DFT results

compound & space group & system & method & remark & result & experiment \\
\hline
Ga₂Fe₂YC & P4/mmm, no. 123 & - & DFT-PBEsol & - & bulk modulus B 170 GPa & - \\
TaInO₄ & Cmmm, no. 65 & +4.5% shear, axes [010] and [100] & DFT-PBEsol & - & energy relative to the unstrained structure 2.077 meV/atom; τ_shear 1.216 GPa & - \\
Al₅Ag & C2/m, no. 12 & - & MACE-MPA-0 (machine-learned potential) & - & lowest ω_opt(Γ) (< 0 if imaginary) 83.63 cm⁻¹ & - \\
CdZnH₂O₂F₂ & Pm, no. 6 & - & DFT-PBEsol & - & mean atomic volume 10.1 Å3/atom & - \\
W2Mo2Si5Ge3 & I4mm & - & rMS-RPBEl & - & formation energy per atom -0.28 eV/atom & - \\
Al₂BP₂As & I4̄m2, no. 119 & under uniaxial strain of -1% in the [100] direction & PET-OMat-S (machine-learned potential) & - & κl,avg (300 K) 26.20 W m-1 K-1; basal-plane (⊥ c) lattice thermal conductivity at T = 300 K 30.72 W m-1 K-1; orientation-averaged phonon thermal conductivity at 300 K for isotopically pure material 26.33 W m-1 K-1 & - \\
TiW₂Ta & Imm2, no. 44 & - & DFT-HSE06 & - & electronic DOS in a window of about ±0.4 eV centered on the Fermi energy 0.716 states/eV per atom & - \\
Sn₂NaKCl₆ & R3, no. 146 & - & PET-MAD-S 1.6 (machine-learned potential) & - & formation energy per atom -1.56 eV/atom & - \\
SnHgMg₂ & Fm3̄m, no. 225 & - & vdW-DF2 & - & mean atomic volume 25.2 Å3/atom & - \\
OsLiCl₆ & P1̄, no. 2 & - & DFT-r2SCAN & - & formation energy per atom -0.97 eV/atom & - \\
KLiMg2As2 & P4mm & - & DFT (LDA) & - & formation energy per atom -0.65 eV/atom & - \\
scheelite-type VLuO₄ & I4₁/a, no. 88 & at a pressure of 10 GPa & SevenNet-l3i5 (machine-learned potential) & without LO-TO splitting & highest Γ-point phonon frequency 823 cm⁻¹ & VLuO4 (I41/a) at ambient pressure: highest zone-centre phonon 830 cm⁻¹ (Raman) \\